Calculated properties

Ti2Co (I4/mcm) (on the lattice of Zr2Co) was studied in DFT (r2SCAN), where its near-Fermi-level density of states (DOS, window half-width ≈ 0.2 eV) equals 1.236 states/eV per atom.
AgGaGe$_{5}$ (P4/mmm) was studied in DFT-LDA, where its near-Fermi-level density of states (DOS, window half-width ≈ 0.2 eV) equals 0.391 states/eV per atom.
Within optB88-vdW, BaYPd$_{2}$Ga$_{2}$ (P-3m1) is found to have a near-Fermi-level density of states (DOS, window half-width ≈ 0.2 eV) of 0.721 states/eV per atom.
Ta$_{3}$Ir (Pm-3n) was studied in MS2, where its near-Fermi-level density of states (DOS, window half-width ≈ 0.2 eV) equals 0.424 states/eV per atom.
Within DFT (r2SCAN), NiTi (P21/m) (-1% uniaxial strain along [100]) is found to have a near-Fermi-level density of states (DOS, window half-width ≈ 0.2 eV) of 0.489 states/eV per atom, a Fermi velocity averaged over the Fermi surface of 2.670 10⁵ m/s, an E$_{strain}$ of 0.586 meV per atom and a uniaxial tensile stress (negative in compression) of -1.456 GPa.
CaCrMnP$_{2}$ (I-4m2) was studied in DFT-LDA, where its near-Fermi-level density of states (DOS, window half-width ≈ 0.2 eV) equals 0.786 states/eV per atom, its spin polarization near E$_{F}$ equals -3.30 % and its max. atomic spin moment m$_{s}$ equals 1.277 μ_B.
Within DFT (PBEsol), PbGe$_{7}$ (P3m1) is found to have a near-Fermi-level density of states (DOS, window half-width ≈ 0.2 eV) of 0.161 states/eV per atom, a Hill shear modulus of 29.95 GPa, a Young's modulus (Voigt–Reuss–Hill average) of 76.68 GPa, a C$_{11}$ of 97.47 GPa, a C$_{12}$ of 36.71 GPa and a C$_{13}$ of 35.82 GPa.
Within optB88-vdW, Mg$_{3}$Sc$_{4}$Ru (P4/mmm) is found to have a near-Fermi-level density of states (DOS, window half-width ≈ 0.2 eV) of 0.840 states/eV per atom.
AgCuAl$_{2}$ (I-4m2) was studied in DFT (PBEsol), where its near-Fermi-level density of states (DOS, window half-width ≈ 0.2 eV) equals 0.365 states/eV per atom, its Fermi velocity averaged over the Fermi surface equals 8.847 10⁵ m/s, its direction-averaged Drude plasma frequency equals 7.988 eV, its free-carrier plasma energy in the ab plane equals 8.264 eV, its Drude plasma energy ħω_p along the c axis equals 7.407 eV and its directionally averaged resistivity–mean free path product equals 8.074 10⁻¹⁶ Ω m².
Within DFT-LDA, W$_{3}$Ru (Pm-3n) (cell parameters taken from Ta$_{3}$Ru) is found to have a near-Fermi-level density of states (DOS, window half-width ≈ 0.2 eV) of 1.140 states/eV per atom.
AuCu$_{2}$Zn (I-4m2) was studied in DFT (PBEsol), where its near-Fermi-level density of states (DOS, window half-width ≈ 0.2 eV) equals 0.294 states/eV per atom, its Fermi velocity averaged over the Fermi surface equals 10.98 10⁵ m/s, its Hill shear modulus equals 39.47 GPa, its Young's modulus (Voigt–Reuss–Hill average) equals 109.2 GPa, its C$_{11}$ equals 180.4 GPa and its C$_{12}$ equals 146.1 GPa.
WS$_{2}$ (P6$_{3}$mc) was studied in rVV10, where its near-Fermi-level density of states (DOS, window half-width ≈ 0.2 eV) equals 0.405 states/eV per atom.
AlB2-type NbB$_{2}$ (biaxially strained by +1.6% in the (10-10) plane, cell otherwise fixed) was studied in rev-vdW-DF2, where its near-Fermi-level density of states (DOS, window half-width ≈ 0.2 eV) equals 0.369 states/eV per atom, its Fermi velocity averaged over the Fermi surface equals 7.854 10⁵ m/s, its E$_{strain}$ equals 9.986 meV per atom and its mean in-plane stress (negative in compression) equals 10.32 GPa.
Within DFT-LDA, BaMn$_{2}$Sb$_{2}$ (I4/mmm) (uniaxially strained by +1% along [100]) (remark: not the ground state) is found to have a near-Fermi-level density of states (DOS, window half-width ≈ 0.2 eV) of 1.067 states/eV per atom, a spin polarization near E$_{F}$ of -29.39 % and a max. atomic spin moment m$_{s}$ of 3.144 μ_B. When unstrained BaMn2Sb2 (tetragonal ThCr2Si2-type, I4/mmm) is measured, the ordered moment is 3.83 μB (single crystal, for Mn, 6 K, single-crystal neutron diffraction).
Within optB86b-vdW, Hf$_{6}$PtAl$_{2}$ (P-62m) ((11-20) plane strained biaxially by -3%) is found to have a near-Fermi-level density of states (DOS, window half-width ≈ 0.2 eV) of 0.839 states/eV per atom.
Within WC, TiNbMoCu (F-43m) is found to have a near-Fermi-level density of states (DOS, window half-width ≈ 0.2 eV) of 1.006 states/eV per atom and a Fermi velocity averaged over the Fermi surface of 3.369 10⁵ m/s.